BaPt3Ag2 (P6/mmm) / DFT (r2SCAN) / volume: 20.2 Å³ per atom
Rh3HfMg2 (P-3m1) / DFT (r2SCAN) / volume: 15.5 Å³ per atom
Hg2CeCsBr8 (P-1) / r²SCAN+rVV10 / volume: 36.1 Å³ per atom
BaSrSi (F-43m) / DFT (r2SCAN) / volume: 40.1 Å³ per atom
SrCuCmSe3 (Cmcm) / r²SCAN+rVV10 / volume: 24.8 Å³ per atom
HfK2TeSe2 (Cmcm) / r²SCAN+rVV10 / volume: 32.8 Å³ per atom
C20H14BN (P21) / r²SCAN+rVV10 / volume: 9.2 Å³ per atom
GaPd4Ba2Ge3 (P-4m2) / DFT (r2SCAN) / volume: 21.1 Å³ per atom
CoLa3Sb (Pnma) / r²SCAN+rVV10 / volume: 29.2 Å³ per atom
SnSc6Sb2Se3 (C2/m) / DFT (r2SCAN) / volume: 22.9 Å³ per atom
SnCuSr (P-6m2) / DFT (r2SCAN) / volume: 26.3 Å³ per atom
NaBaFeAmO6 (F-43m) / r²SCAN+U / volume: 13.5 Å³ per atom
BiAu4Ca (F-43m) / DFT (r2SCAN) / volume: 21.3 Å³ per atom
GaZnCsBr4 (P21/m) / r²SCAN+rVV10 / volume: 32.4 Å³ per atom
WNiCa2O6 (C2/m) / r²SCAN+U / volume: 11.6 Å³ per atom [expt.: WNiCa2O6 (P21/c): volume 11.50 Å³/atom (diffraction)]
C3H10N9NaO5 (Pc) / r²SCAN+rVV10 / volume: 9.1 Å³ per atom [expt.: volume 9.62 Å³/atom (153 K, diffraction)]